Computed values

optPBE-vdW predicts that trigonal ScNbCN (space group P-3m1, no. 164) ((4+4) SL) has a density of states within about 0.4 eV of the Fermi level of 0.304 states/eV per atom.
In experiments on CoNi (alloy, Fm-3m), the ordered moment is 1.8 μB (for Co, neutron diffuse scattering). TM predicts that L10 CoNi (space group P4/mmm) (1 + 1 superlattice) has a density of states within about 0.4 eV of the Fermi level of 0.943 states/eV per atom, a spin polarisation near the Fermi level of -68.98 % and a largest spin moment on one atom of 1.767 μB.